DFT results

Compound	Symmetry	Case	experiment	Theory	Remark	Result
ScU3Cu8Si8	I4mm	+1.5% biaxial strain in the (001) plane	-	PBEsol	-	lattice parameter a 5.674 Å; unit-cell parameter c 18.84 Å; mass density 8.168 g/cm^3; average distance from each atom to its closest neighbor 2.449 Å; smallest first-neighbour distance of copper 2.252 Å; first-shell Cu bond distance (max.) 2.379 Å
C14H10	P2_1, #4	at 6 GPa	C14H10 (P21): a = 8.458, b = 6.164, c = 9.482 Å (synchrotron powder X-ray diffraction, on the paper's own axes)	r2SCAN+D3(BJ)	-	lattice parameter a 7.548 Å; unit-cell parameter b 5.458 Å; unit-cell parameter c 8.761 Å; mass density 1.645 g/cm^3; average distance from each atom to its closest neighbor 1.131 Å; smallest first-neighbour distance of carbon 1.073 Å
Cd3Zn3SeTe5	P2/m, #10	-	-	r²SCAN	-	lattice parameter a 7.173 Å; unit-cell parameter b 4.149 Å; unit-cell parameter c 10.23 Å; mass density 6.821 g/cm^3; average distance from each atom to its closest neighbor 2.786 Å; conventional unit-cell parameter β 91.86 deg
C4H6O2S2	P-1, #2	-	a = 5.291, b = 5.784, c = 10.625 Å (single crystal, 153 K, single-crystal X-ray diffraction, on the paper's own axes)	r2SCAN+D3(BJ)	doubtful: two programs disagree under rVV10	lattice parameter a 5.201 Å
BaMg2P2O8	P-3, #147	-1% biaxial strain in the (0001) plane	-	HSE06	-	lattice parameter a 5.280 Å; unit-cell parameter c 8.167 Å; mass density 3.166 g/cm^3; average distance from each atom to its closest neighbor 1.676 Å; smallest first-neighbour distance of oxygen 1.505 Å; first-shell O bond distance (max.) 1.540 Å
TiCoPtAl	F-43m, #216	-	-	PBEsol	-	lattice parameter a 6.017 Å; mass density 10.03 g/cm^3; average distance from each atom to its closest neighbor 2.605 Å; smallest first-neighbour distance of titanium 2.605 Å; first-shell Ti bond distance (max.) 2.605 Å
TiRh4Zn2Ge	P4/mmm, #123	+1% biaxial strain in the (001) plane	-	r²SCAN	-	lattice parameter a 4.252 Å; unit-cell parameter c 6.059 Å; mass density 10.05 g/cm^3; average distance from each atom to its closest neighbor 2.599 Å; smallest first-neighbour distance of titanium 2.634 Å; first-shell Ti bond distance (max.) 2.634 Å
GaBN2	P-6m2, #187	at 1 GPa	-	HSE06+D3	-	lattice parameter a 2.909 Å; unit-cell parameter c 6.937 Å; mass density 3.545 g/cm^3; average distance from each atom to its closest neighbor 1.680 Å; smallest first-neighbour distance of gallium 1.680 Å; first-shell Ga bond distance (max.) 1.680 Å
NiAgIn4	P4/mmm, #123	-	-	r²SCAN	-	lattice parameter a 4.426 Å; unit-cell parameter c 6.638 Å; mass density 7.993 g/cm^3; average distance from each atom to its closest neighbor 2.709 Å
C13H16Ru	P-1, #2	at 4 GPa	C13H16Ru (P-1): a = 7.669, b = 8.274, c = 8.549 Å (single crystal, 100 K, single-crystal X-ray diffraction, on the paper's own axes)	r2SCAN+D3(BJ)	-	lattice parameter a 7.213 Å; unit-cell parameter b 7.775 Å; unit-cell parameter c 8.039 Å; mass density 2.152 g/cm^3; average distance from each atom to its closest neighbor 1.128 Å; smallest first-neighbour distance of ruthenium 2.103 Å
Mg6Si2NF	Fm-3m	+1.6% biaxial strain in the (111) plane	-	r²SCAN	-	lattice parameter a 8.592 Å; mass density 2.462 g/cm^3; average distance from each atom to its closest neighbor 2.273 Å; smallest first-neighbour distance of silicon 3.010 Å; first-shell Si bond distance (max.) 3.062 Å; ε⊥ (normal to the (111) plane) -0.785 %
SrAl2ZrO6	R32, #155	-	-	r²SCAN	-	lattice parameter a 5.262 Å; unit-cell parameter c 12.78 Å; mass density 5.343 g/cm^3; average distance from each atom to its closest neighbor 1.958 Å